InNbO4 [P2/c] by HSE06 → net magnetic moment μ 0.0 μ_B/atom
MnNiSi [P-62m] by r²SCAN → calculated VBM–CBM gap 0.0 eV
B4 zinc monoxide by PBE → bulk elastic modulus 129 GPa; vs expt.: bulk modulus = 136 GPa (wurtzite (B4), powder, 300 K, high-pressure XRD)
Cr3O8 [Pnnm] by r2SCAN+U → calculated density 3.08 g/cc, energy relative to competing phases 54 meV per atom